Calculated properties

formula & space group & system & measured & theory & mean atomic volume [Å^3/atom] \\
\hline
orthorhombic HfWO$_5$ & Pmn2$_1$, no. 31 & -1.2% uniaxial strain along [100] & - & PET-OMat-S (machine-learned potential) & 14.5 \\
In & R-3m & - & In (I4/mmm): volume 25.49 Å³/atom (diffraction) & PBEsol & 26.0 \\
monoclinic ordered CdS$_{0.5}$Se$_{0.5}$ & C2/m, no. 12 & +0.75% biaxial strain in the (100) plane & - & PET-OMat-S (machine-learned potential) & 22.6 \\
monoclinic ordered GeS$_{0.25}$Se$_{0.5}$Te$_{0.25}$ & Pm, no. 6 & -1% uniaxial strain along [100] & - & rev-vdW-DF2 & 24.2 \\
trigonal ordered W$_{0.5}$Mo$_{0.5}$S$_{1.5}$Se$_{0.5}$ & P3m1, no. 156 & +1.2% biaxial strain in the (0001) plane & - & r²SCAN+D3(BJ) & 18.9 \\
PtAu & Pm & - & - & PET-OMAD-S (machine-learned potential) & 15.9 \\
tetragonal Rb$_3$Ca$_2$Cl$_7$ & I4/mmm, no. 139 & - & - & PBEsol & 31.5 \\
Bi2TeI & R-3m & -3.6% biaxial strain in the (0001) plane & - & PET-MAD-S 1.6+D3(BJ) (machine-learned potential) & 36.6 \\
Mg10GeBi & C2 & - & - & SevenNet-0 (machine-learned potential) & 22.9 \\
tetragonal KSrZrNbO$_6$ & P4/nmm, no. 129 & - & - & PBEsol & 13.4 \\
tetragonal RbAgO & I4/mmm, no. 139 & - & volume 23.74 Å³/atom (diffraction) & LDA & 22.7 \\
trigonal TiGeSi$_2$O$_8$ & P3m1, no. 156 & at 10 GPa & - & PET-OMAD-S (machine-learned potential) & 18.2 \\
In2AlSb2As & P3m1 & - & - & PBE & 32.2 \\
monoclinic TiSnS$_4$ & Cm, no. 8 & - & - & r²SCAN+D3(BJ) & 21.4 \\
rhombohedral LaBiFe$_2$O$_6$ & R3, no. 146 & -4.5% biaxial strain in the (11-20) plane & - & PBE & 11.9 \\
C7Si & P3m1 & - & - & PET-MAD-S 1.6 (machine-learned potential) & 6.8 \\